At the DFT-PBE level, RbCu4S4 in P-3m1 shows a volume per atom of 19 Å³ per atom.
At the r2SCAN+rVV10 level, PtTe in R-3m shows a volume per atom of 23 Å³ per atom. In experiments on it, the volume is 22.65 Å³/atom (diffraction).
At the DFT (r2SCAN) level, orthorhombic Pt2Si in Pnma shows a volume per atom of 15 Å³ per atom. Experimentally, Pt2Si (I4/mmm) has a volume of 15.49 Å³/atom (diffraction).
At the DFT (r2SCAN) level, K5Li15Si5O19(O2) in P1 shows a volume per atom of 11 Å³ per atom.
At the DFT (r2SCAN) level, monoclinic PdBaP in P2_1/c shows a volume per atom of 25 Å³ per atom.
According to DFT (r2SCAN), tetragonal Al4Ir4Ba in P4/nmm has a volume per atom of 18 Å³ per atom.
At the DFT (r2SCAN) level, Ti3Ge3Sb2S in P21/m shows a volume per atom of 18 Å³ per atom.
According to r2SCAN+rVV10, cubic Sc2MgS4 in Fd-3m has a volume per atom of 21 Å³ per atom. When it is measured, the volume is 21.43 Å³/atom (diffraction).
At the DFT (r2SCAN) level, rhombohedral HgBaO2 in R-3m shows a volume per atom of 24 Å³ per atom. Experimentally, HgBaO2 (P6322) has a volume of 20.59 Å³/atom (diffraction).
According to DFT (r2SCAN), tetragonal Ga2NpGe in P4/mmm has a volume per atom of 19 Å³ per atom.
According to DFT (r2SCAN), orthorhombic AgLiO2 in Cmme has a volume per atom of 11 Å³ per atom.
At the DFT (r2SCAN) level, hexagonal NiSmSb in P6_3/mmc shows a volume per atom of 22 Å³ per atom.